DFT results

Pt₂Si (diplatinum silicide) (Fm3̄m, #225); DFT (LDA); E_f: -0.73 eV atom⁻¹; vs experimental value: Pt2Si (I4/mmm): formation enthalpy = -190 kJ/mol (298.15 K, calorimetry)
Ca₄AsTe₂Cl (I4/mmm, #139), in the Ca₄SbTe₂Cl lattice; LDA (VWN); theoretical VBM–CBM gap: 1.51 eV
YZr₅Al₄ (P4/mmm, #123); DFT-HSE06 (remark: doubtful: the average over energy may be far from the value at the Fermi level itself, and can even change the other way); near-Fermi-level density of states (DOS, window half-width ≈ 0.2 eV): 0.715 states/eV per atom
Sc₃Ti₃Ru₂Al₄ (I4/mmm, #139), shear strain of +2.25% between the [100] and [001] directions; PET-MAD-S 1.6 (machine-learned potential); strain energy: 2.114 meV atom⁻¹; shear stress component: 1.826 GPa
LaScZn₄ (P6/mmm, #191); DFT-HSE06; elastic stiffness constant C33: 119.8 GPa; elastic stiffness constant C44: 32.73 GPa; Poisson's ratio (Hill): 0.231; longitudinal sound velocity vl (polycrystalline): 4.631 km s⁻¹; transverse wave speed cT in a polycrystalline solid: 2.739 km s⁻¹; elastic-constant Debye temperature TD: 328.7 K
AuInSe₂ (R3̄m, #166); DFT-HSE06; E_f: -0.42 eV atom⁻¹
ZnGa₂SnAs₄ (I4̄2m, #121); PET-MAD-S 1.6 (machine-learned potential); K0: 60 GPa
In7P5As2 (R3m); DFT-PBEsol; mean atomic volume: 26.2 Å³ per atom